{"compound": "cubic AuZn3", "space_group": "Pm-3m", "method": "GGA-PBE", "Fermi-surface average of v_F [10⁵ m/s]": 12.12, "G_H [GPa]": 12.49, "modulus of elasticity (Hill average) [GPa]": 35.90, "stiffness matrix element C11 [GPa]": 119.2, "stiffness matrix element C12 [GPa]": 82.15, "stiffness matrix element C44 [GPa]": 9.55}
{"compound": "orthorhombic Sn2AsBr", "space_group": "Amm2", "system": "ε_[100] = -1.5%, uniaxial", "method": "LDA", "Fermi-surface average of v_F [10⁵ m/s]": 4.614, "E_strain [meV per atom]": 0.978, "uniaxial stress σ (positive in tension) [GPa]": -0.618}
{"compound": "rhombohedral HfZrCSe", "space_group": "R3m", "system": "+1.2% (0001) biaxial strain", "method": "GGA-PBE", "remark": "doubtful", "Fermi-surface average of v_F [10⁵ m/s]": 5.219}
{"compound": "cubic CoAl3", "space_group": "Pm-3m", "method": "r²SCAN", "remark": "doubtful", "Fermi-surface average of v_F [10⁵ m/s]": 5.818}
{"compound": "cubic ZnPt", "space_group": "Pm-3m", "method": "r2SCAN+rVV10", "remark": "doubtful", "Fermi-surface average of v_F [10⁵ m/s]": 5.823}
{"compound": "FePt2Ni", "space_group": "P-6m2", "method": "GGA-PBEsol", "Fermi-surface average of v_F [10⁵ m/s]": 3.052, "spin polarisation of the electronic states near the Fermi level [%]": -58.28, "largest atomic spin magnetic moment [μ_B]": 2.834, "intraband plasma frequency ω_p (isotropic average) [eV]": 5.760, "bare in-plane plasma frequency ω_p,ab [eV]": 6.633, "ω_p ∥ c [eV]": 3.396}
{"compound": "trigonal HgZrNSb", "space_group": "P3m1", "system": "lattice parameters set to HgTiNSb values", "method": "GGA-PBEsol", "Fermi-surface average of v_F [10⁵ m/s]": 2.756}
{"compound": "PtCoO2", "space_group": "R-3m", "method": "GGA-PBEsol", "remark": "doubtful", "Fermi-surface average of v_F [10⁵ m/s]": 6.513}
{"compound": "rhombohedral InBSb2", "space_group": "R3m", "method": "LAK", "remark": "doubtful", "Fermi-surface average of v_F [10⁵ m/s]": 4.233}
{"compound": "α′-Ag3In", "space_group": "Pm-3m", "method": "rev-vdW-DF2", "remark": "doubtful", "Fermi-surface average of v_F [10⁵ m/s]": 12.35}
{"compound": "hexagonal manganese telluride (MnTe)", "space_group": "P6_3/mmc", "system": "+1.2% (0001) biaxial strain", "method": "LDA", "Fermi-surface average of v_F [10⁵ m/s]": 3.178, "largest atomic spin magnetic moment [μ_B]": 4.215, "E_strain [meV per atom]": 1.700, "average in-plane stress (tensile positive) [GPa]": 1.040, "measured": "MnTe (P63/mmc): ordered moment = 4.62 μB (for Mn, at 2 K, by neutron diffraction, on a single crystal)"}
{"compound": "rock-salt cobalt(II) oxide", "space_group": "Fm-3m", "method": "GGA-PBEsol", "remark": "not the ground state", "Fermi-surface average of v_F [10⁵ m/s]": 1.273, "spin polarisation of the electronic states near the Fermi level [%]": -79.35, "stiffness matrix element C44 [GPa]": -35.75, "largest atomic spin magnetic moment [μ_B]": 2.490, "measured": "C44 = 84 GPa (NaCl structure, single crystal), ordered moment = 3.8 μB (for Co, bulk)"}
{"compound": "L11 NiCu", "space_group": "R-3m", "system": "+2% biaxial strain in the (0001) plane", "method": "TPSS", "Fermi-surface average of v_F [10⁵ m/s]": 3.458, "largest atomic spin magnetic moment [μ_B]": 0.158}
{"compound": "orthorhombic TaAl", "space_group": "Cmmm", "method": "revTPSS", "remark": "doubtful", "Fermi-surface average of v_F [10⁵ m/s]": 5.675}
{"compound": "tetragonal NaBiTe2", "space_group": "P4/mmm", "method": "GGA-PBEsol", "remark": "doubtful", "Fermi-surface average of v_F [10⁵ m/s]": 3.422}
{"compound": "tetragonal CdCu2", "space_group": "I4/mmm", "method": "vdW-DF-C09", "remark": "doubtful", "Fermi-surface average of v_F [10⁵ m/s]": 11.49}
{"compound": "hexagonal ordered Si0.5Ge0.5", "space_group": "P6_3/mmc", "method": "GGA-PBEsol", "Fermi-surface average of v_F [10⁵ m/s]": 11.67, "energy difference ΔE with respect to the Pm phase [meV per atom]": 261.6}
{"compound": "rock-salt chromium nitride", "space_group": "Fm-3m", "method": "revPBE", "remark": "not the ground state", "Fermi-surface average of v_F [10⁵ m/s]": 2.146, "spin polarisation of the electronic states near the Fermi level [%]": 73.57, "largest atomic spin magnetic moment [μ_B]": 2.361, "measured": "ordered moment = 2.4 μB (for Cr, in the orthorhombic phase below the Néel point, by neutron diffraction)"}
{"compound": "layered LiNiO2", "space_group": "R-3m", "system": "-0.75% biaxial strain in the (0001) plane", "method": "PW91", "Fermi-surface average of v_F [10⁵ m/s]": 1.638, "spin polarisation of the electronic states near the Fermi level [%]": 100, "largest atomic spin magnetic moment [μ_B]": 0.787}
{"compound": "rhombohedral PtAg", "space_group": "R-3m", "system": "lattice parameters set to PtCu values", "method": "GGA-PBE", "Fermi-surface average of v_F [10⁵ m/s]": 8.451}
{"compound": "tetragonal TiNbN2", "space_group": "P4/mmm", "method": "LDA", "remark": "doubtful", "Fermi-surface average of v_F [10⁵ m/s]": 7.770}
{"compound": "hexagonal BaY2Zr", "space_group": "P-6m2", "system": "ε_[1-100] = -1%, uniaxial", "method": "GGA-PBEsol", "remark": "doubtful", "Fermi-surface average of v_F [10⁵ m/s]": 2.407}
{"compound": "orthorhombic selenium (Se)", "space_group": "Pbam", "method": "LAK", "remark": "doubtful", "Fermi-surface average of v_F [10⁵ m/s]": 11.58}
{"compound": "tetragonal Fe2PdNi", "space_group": "P4/mmm", "system": "-1.5% (001) biaxial strain", "method": "vdW-DF-C09", "remark": "doubtful", "Fermi-surface average of v_F [10⁵ m/s]": 4.783}